Computed values

SrBeTiPb2 in P4/nmm | DFT-PBE | spin polarization near the Fermi level: -8.36 %
VAlO3 in R32 | AM05 (remark: doubtful: it includes the strain energy of another functional's geometry) | heat of formation: -2.7 eV atom⁻¹
HfCd2 in Fd-3m | CHGNet 0.3.0 (machine-learned potential) | G_VRH: 29.23 GPa | isotropic Young's modulus in the Voigt–Reuss–Hill (VRH) scheme: 81.83 GPa | C11: 170.5 GPa | C12: 119.1 GPa | C44: 31.84 GPa | polycrystalline Poisson's ratio ν (Hill average): 0.400
GeC3O8 in C2, [100] axis strained uniaxially by +2% | mBJ | average electron effective mass: 1.05 m0
ZrMo3N4 in P-6m2, P3m1 order with 6% unlike pairs | r²SCAN+rVV10 | density of states within about 0.4 eV of the Fermi energy: 0.414 states/eV per atom | energy difference ΔE with respect to the P-3m1 ordered configuration: 20.15 meV/atom
Rb2TeCl6 in Fm-3m, pressurized to 1 GPa | HSEsol | computed energy gap: 3.0 eV [measured: Rb2TeCl6 (Fm-3m) at ambient pressure: optical gap 2.38 eV (300 K, diffuse reflectance)]
NbTi2W3N6 in P3m1 | DFT-r2SCAN | cell volume per atom: 10 Å³/atom
NbRuCoAl in P4mm, -2.4% (001) biaxial strain | DFT-r2SCAN (remark: doubtful) | energy difference ΔE with respect to the unstrained lattice: 17.83 meV/atom
4H-SiC, +1.5% equibiaxial strain in (0001), other strain components zero | GFN1-xTB (tight binding) | energy difference ΔE with respect to the unstrained lattice: 7.992 meV/atom | average in-plane stress (tensile positive): 7.328 GPa
Ir2Co3Ni in C2/m | SevenNet-0 (machine-learned potential) | softest optical mode frequency at q = 0 (negative if unstable): 94.75 cm^-1
zinc-blende AlP in F-43m, at the lattice parameters of GaP | DFT-PBE | average electron effective mass: 0.33 m0
RhCu in P-6m2, -2% (0001) biaxial strain | DFT-PBEsol (remark: doubtful) | density of states within about 0.2 eV of the Fermi energy: 1.310 states/eV per atom
Si2CO6 in C2, [010] axis strained uniaxially by -2.4% | DFT (LDA) | computed energy gap: 6.4 eV
GeHf3O8 in P312 | SCAN | average electron effective mass: 0.68 m0
B2NP in P-6m2 | MACE-MPA-0+D3(BJ) (machine-learned potential) | heat of formation: 0.1 eV atom⁻¹
GeSn4C in P3m1 | DFT-r2SCAN | heat of formation: 0.5 eV atom⁻¹